DFT results

crystal & symmetry & system & theory & remark & computed direct gap Eg,dir [eV] & lab value \\
\hline
ordered Sc₀.₂In₀.₆Al₀.₂N & R3m & [11̄00] axis strained uniaxially by +1% & DD-RSH-CAM & - & 1.615 & - \\
KBiSSe & R3m & - & M06-2X & - & 4.751 & - \\
Sr₂Sb₂O₂S₃ & C2/m & - & RS-DDH & - & 1.812 & Sr2Sb2O2S3 (P21/c): band gap 2.44 eV (powder, diffuse reflectance) \\
rock-salt zinc oxide & Fm3̄m & - & r2SCAN50 & - & 7.859 & ZnO (wurtzite, P63mc): band gap 3.2 eV \\
ordered In₀.₂₅Ga₀.₇₅P₀.₇₅As₀.₂₅ & Amm2 & [001] axis strained uniaxially by +0.5% & MS-B86bl & doubtful: the cell may not be fully relaxed & 1.020 & - \\
stannane & C2/c & - & r2SCAN+D3(BJ) & - & 5.744 & - \\
PtS2 & P63mc & - & DFT-HSE06 & - & 1.904 & - \\
zinc-blende gallium nitride & - & -2.4% biaxial strain parallel to (001) & DFT-r2SCAN & - & 2.189 & unstrained GaN (zinc blende, F-43m): band gap 3.28 eV (direct) \\
cubic lanthanum aluminate & Pm3̄m & - & MS2 & - & 3.808 & LaAlO3 (R-3c): band gap 5.6 eV (single crystal, optical measurement) \\
iodyl fluoride & Cc & +1% biaxial strain parallel to (010) & r2SCAN+D3(BJ) & doubtful: it relaxed to a cell whose proportions differ from the given one's by over 8% & 3.494 & - \\
BaGa2Te4 & P4/nbm & - & DFT-r2SCAN & - & 0.927 & - \\
alpha-selenium dioxide & - & -1% biaxial strain parallel to (001) & mBJ & - & 5.017 & - \\
Cu2HgZrSe2Te2 & Fmm2 & - & DFT-PBEsol & - & 0.308 & - \\
2H-ScCuO₂ & P6₃/mmc & +2% uniaxial deformation along [0001], cell otherwise fixed & TASK & - & 2.982 & unstrained ScCuO2 (3-layer polytype, R-3m): optical gap 3.88 eV (powder, UV-vis absorption spectra) \\
phosphonium bromide & P4/nmm & - & DD-r2SCANH & - & 6.665 & - \\
ordered Mg₀.₅Zn₀.₅O & P6₃mc & at 9 gigapascals & DFT (LDA) & - & 1.841 & Mg0.5Zn0.5O (alloy, P63mc): band gap 4.5 eV (film) \\
reidite (zirconium silicate) & I4₁/a & - & DFT-HSE06 & - & 6.085 & - \\
Mg₃CdZn₂O₆ & P3m1 & - & AM05+U & - & 0.882 & - \\
Pb₂SnSTe₂ & P3m1 & +1.6% biaxial strain parallel to (0001) & r2SCAN+rVV10 & - & 0.547 & - \\
BI3 & P63/m & at 4 GPa & DD-RSH-CAM & - & 3.747 & - \\
Y2ScInN4 & Pmm2 & -3.6% uniaxial strain along [001], other dimensions held & DFT-r2SCAN & - & 1.073 & - \\
Sr3SeTe2 & P-3m1 & - & PBE0 & - & 3.934 & - \\
ordered Ga₀.₂Al₀.₈N & I4/m & [001] axis strained uniaxially by +1.5% & evGW0@r2SCAN & - & 5.645 & - \\
cadmium cyanamide & R3̄m & [112̄0] axis strained uniaxially by +0.75% & DFT-PBEsol & - & 2.367 & - \\